HSEsol predicts that In2GaP3 (Imm2, #44) has a computed band gap of 1.67 eV. GGA-PBE gives In2AlN3 (P-3m1, #164) (under 8 GPa) a lowest optical phonon at the zone centre (negative if imaginary) of 117.6 cm⁻¹. r²SCAN predicts that Zn7S4Se3 (R3m, #160) (R3m-type order, 43% pairs of dissimilar atoms) has an energy relative to the R3m order with 29% unlike pairs of 0.130 meV/atom. GGA-PBEsol gives Ta3Ni2Al4 (C222, #21) a volume of 15.2 Å³/atom. LDA predicts that W3Mo (Pm-3m, #221) has a volume of 15.6 Å³/atom. GGA-PBE predicts that Ti4Si3Ge (P2/m, #10) (ε_[100] = +1.5%, uniaxial) has a lattice constant a of 4.430 Å, a lattice constant b of 3.646 Å, a lattice constant c of 7.563 Å, a density of 4.754 g/cm³, a mean distance to the nearest neighbour of 2.613 Å and a shortest distance from Si to its first shell of neighbours of 2.589 Å. PET-OMAD-S+D3(BJ) (machine-learned potential) predicts that GaAlPSb (R3m, #160) has a volume of 23.4 Å³/atom. In the lab, Ta (Im-3m) at ambient pressure shows a volume of 18.01 Å³/atom (diffraction). r²SCAN gives Ta (Im-3m) (at 12 GPa) a volume of 17.2 Å³/atom.